DFT results

Calculations on Sc2Cu2Sn (No. 65) with r²SCAN yield an avg. Bader charge (Sc) of 1.52 e, an avg. Bader charge (Cu) of -0.96 e and an avg. Bader charge (Sn) of -1.13 e. With r2SCAN + SOC, we obtain for K2Ca4Si8O21 (No. 2) an energy separation of the spin-split valence bands of 0.00 meV, a linear-in-k valence-band spin-splitting parameter of 0.00 eV Å, a spin-orbit-induced spin splitting in the conduction band of 0.00 meV and a conduction band spin splitting parameter α_c of 0.00 eV Å. With r²SCAN, we obtain for Hf2TiPt (No. 123) a net magnetization of 0.00 μB/atom. With r²SCAN, we obtain for Pd14InTe (P4/mmm) an interband imaginary permittivity ε″ at 0.5 eV of 132, an interband imaginary permittivity ε″ at 0.75 eV of 68, an interband imaginary permittivity ε″ at 1 eV of 43, an interband imaginary permittivity ε″ at 1.25 eV of 37, an interband imaginary permittivity ε″ at 1.5 eV of 28 and an interband imaginary permittivity ε″ at 2 eV of 18. Calculations on BaCu3S3 (No. 223) with r²SCAN yield an interband imaginary permittivity ε″ at 3 eV of 4.4 and an interband imaginary permittivity ε″ at 5 eV of 5.6. Calculations on Y2Pt4CuAl3 (P-4m2) with r²SCAN yield a single-crystal elastic constant C11 of 173 GPa, a single-crystal elastic constant C12 of 133 GPa, a single-crystal elastic constant C13 of 116 GPa, a single-crystal elastic constant C33 of 195 GPa, a single-crystal elastic constant C44 of 46.5 GPa and a single-crystal elastic constant C66 of 64.7 GPa. Calculations on Cs2OsBrCl5 (I4mm) with r2SCAN+rVV10 yield a formation energy per atom of -1.48 eV per atom. With r²SCAN, we obtain for DyY3V4O16 (No. 21) an E_hull of 0.0 meV per atom and a ρ_calc of 4.63 g/cc. With r²SCAN, we obtain for Mg3Zn8Ga (No. 160) an average interband ε₂ between 800 and 2500 nm of 105. Calculations on Ta2AuZn (Cmm2) with r²SCAN yield a Fermi-level DOS including spin-orbit effects of 0.59 per eV per atom. With r²SCAN, we obtain for TiPd6Al2 (C2/m) a volume of 14.8 Å3/atom. With r²SCAN, we obtain for Sr2Pd4In3 (Cmce) a 4d-projected local density of states at the Fermi level per eV per strontium atom of 0.38, a 4d-projected local density of states at the Fermi level per eV per palladium atom of 0.21, a 5s-projected local density of states at the Fermi level per eV per indium atom of 0.068 and a 5p-projected local density of states at the Fermi level per eV per indium atom of 0.53. With r2SCAN+U shifted to the HSE06 gap, we obtain for Sr2EuFeO5 (Fmmm) a theoretical absorption threshold measured from the band-gap energy of 0.00 eV, a direct optical absorption onset E_onset at 10 μm⁻¹ of 2.37 eV, an optical absorption coefficient for vertical transitions at a wavelength of 589 nm of 0.00 per μm and a photovoltaic efficiency limit of a 0.5 μm film from direct optical transitions of 18.6 %. With r²SCAN, we obtain for PdV4Se8 (No. 216) (remark: elastically unstable) a single-crystal elastic constant C11 of 51.3 GPa, a single-crystal elastic constant C12 of 69.5 GPa and a single-crystal elastic constant C44 of 17.0 GPa. Calculations on P2O5 (phosphorus pentoxide) (No. 43) with r²SCAN yield a mean Bader basin volume V_Bader of P of 3.0 Å^3 and a mean Bader basin volume V_Bader of O of 16.3 Å^3. Calculations on BaYTe2F (No. 123) with HSE yield a theoretical electronic band gap of 1.49 eV. With r²SCAN, we obtain for NbRh (No. 10) a single-crystal elastic constant C11 of 370 GPa, a single-crystal elastic constant C12 of 146 GPa, a single-crystal elastic constant C13 of 166 GPa, a single-crystal elastic constant C22 of 371 GPa, a single-crystal elastic constant C23 of 182 GPa and a single-crystal elastic constant C33 of 359 GPa. With r²SCAN, we obtain for HfIrSi (No. 62) (remark: metallic, and in good metals electrons carry most of the heat) a B/G of 1.84, a longitudinal elastic wave velocity (v_l) of 5.28 km/s, a speed of sound (transverse waves) of 2.97 km/s, an average speed of sound of 3.30 km/s, a θ_D of 393 K and a minimum lattice thermal conductivity κ_min of 1.0 W m-1 K-1. Measurements on it find a Debye temperature of 325 K (polycrystal, calorimetric, T³ term of the normal-state heat capacity below 5 K). Calculations on C7H6ClNO4S (P-1) with r2SCAN+rVV10 yield a theoretical smallest valence-to-conduction band separation at the same k-point of 2.97 eV. With r2SCAN+rVV10, we obtain for Sb-121 Mossbauer data on BaCaSnSb2 (No. 36) a mean isomer shift δ with respect to InSb of 0.41 mm/s. With r²SCAN, we obtain for Y4Ag3 (No. 139) a CIELAB lightness L* of 74, an a* of 2, a color parameter b* of -4 and a C* of 4. Calculations on ScRu2RhC (No. 123) with r²SCAN yield an unsigned quadrupole coupling constant (QCC) of Ru of 66.2 MHz, a highest zero-field quadrupole resonance frequency of the Ru nuclei of 19.1 MHz, a principal component of the electric field gradient at the rhodium site of -0.25 ×10²¹ V/m², an asymmetry parameter η of the Rh EFG tensor of 0.00, a principal component of the electric field gradient at the carbon site of 0.65 ×10²¹ V/m² and an asymmetry parameter η of the C EFG tensor of 0.00. With r²SCAN, we obtain for Ba4GaSn3 (No. 25) a theoretical electronic band gap of 0.00 eV. Calculations on SrNiRuO6 (No. 5) with r2SCAN+U yield a K_0 of 107 GPa. Calculations on CuZnNiF6 (P42nm) with r2SCAN+U yield a formation energy per atom of -2.23 eV per atom. Calculations on Fe5Co6Rh (No. 65) with r²SCAN yield a 3d-projected local density of states at the Fermi level per eV per iron atom of 0.39, a 3d-projected local density of states at the Fermi level per eV per cobalt atom of 0.37 and a 4d-projected local density of states at the Fermi level per eV per rhodium atom of 1.06. Calculations on NaZnAsO4·2H2O (P-1) with r²SCAN yield an electron density-of-states effective mass of 0.47 m_e, a N_C (300 K) of 8.2e+18 cm⁻³, a gap to the next-higher conduction band of 2.27 eV, a hole effective mass m_h* of 17 m_e, a DOS effective mass m*_DOS (holes) of 15 m_e and a hole effective density of states (Nv) at room temperature of 1.5e+21 cm⁻³. With r²SCAN, we obtain for Cu3O4 (No. 72) a formation energy per atom of -0.59 eV per atom. With r²SCAN, we obtain for Y3Fe4Si4 (No. 217) a formation energy per atom of -0.48 eV per atom. Calculations on Mg3Pd2Zn3 (No. 63) with r²SCAN yield a CIELAB lightness L* of 87, an a* of 6, a color parameter b* of 8 and a C* of 10. With r²SCAN, we obtain for La2Y3Rh2 (No. 12) a formation energy per atom of -0.56 eV per atom. With r2SCAN+rVV10, we obtain for Li2Pb3Se4 (C2/m) an electron effective mass m_e* along the b direction of 0.20 m_e, an effective electron mass at 13° to the c direction of 0.22 m_e and a m_n* at 13° to the bc-plane normal of 0.34 m_e.